Formula & Symmetry & Case & Functional & Remark & Vacuum work function [eV] & expt. \\
\hline
HfTiSi$_{2}$(110) & Pmc2$_{1}$ & t$_{film}$ = 9.0 Å & PBE & - & 3.4 & - \\
Ta$_{3}$WN$_{4}$(100) & Imm2 & t$_{film}$ = 7.3 Å & PBEsol & - & 4.6 & - \\
Pt$_{2}$GeSi(010) & Pmc2$_{1}$ & t$_{film}$ = 18.3 Å & r2SCAN+SOC & - & 4.7 & - \\
Sb4Se3Te3 & - & As substituting for Se (6-fold site) in a sheet, 1 in 6 & PBEsol & doubtful & 5.1 & - \\
MoPtNi(100) & Imm2 & t$_{film}$ = 6.7 Å & PBEsol & - & 4.8 & - \\
WMo(110) & P4/mmm & t$_{film}$ = 6.7 Å & WC & - & 4.6 & - \\
1T-tantalum disulfide & P-3m1 & two-dimensional structure, 5L & PBE+D3(BJ) & - & 5.1 & TaS2 (P-3m1): work function = 5.2 eV \\
TiWAgCu$_{2}$(110) & I4mm & t$_{film}$ = 5.7 Å & r2SCAN & - & 4.2 & - \\
FePd & R-3m & (11-20) surface, 8.0 Å film & PBEsol & - & 4.6 & - \\
Hf$_{2}$Te$_{3}$S$_{3}$ & Pm & two-dimensional structure, 1-layer & PBE+D3(BJ) & doubtful & 4.7 & - \\
NiAl3 & R-3m & (11-20) surface, 7.0 Å film & PBEsol & - & 4.3 & - \\
Ti2GaAl & Pmmm & (110) surface, 9.3 Å film & vdW-DF-cx & - & 4.1 & - \\
hcp technetium(0001) & P6$_{3}$/mmc & t$_{film}$ = 17.6 Å & PBE & - & 4.6 & Tc (P63/mmc): work function = 4.58 eV (polycrystal) \\
Pd$_{2}$GeSi(100) & P2$_{1}$ & t$_{film}$ = 9.8 Å & r2SCAN & - & 4.6 & - \\
α-chromium(110) & - & t$_{film}$ = 4.0 Å & RPBE & doubtful & 4.3 & Cr (Im-3m): work function = 4.5 eV (in vacuum) \\
HfZr$_{3}$(11-20) & P-6m2 & t$_{film}$ = 6.4 Å & r2SCAN & - & 3.2 & - \\